Calculated properties

## tetragonal Sr3Rh2O7 (I4/mmm)
DFT-r2SCAN results
cell volume per atom: 13.1 Å^3/atom

## triclinic (NH4)2Co(H2P2O7)2·2H2O (P-1)
r²SCAN+U+rVV10 results
cell volume per atom: 9.1 Å^3/atom
measured: volume 9.77 Å³/atom (301 K, diffraction)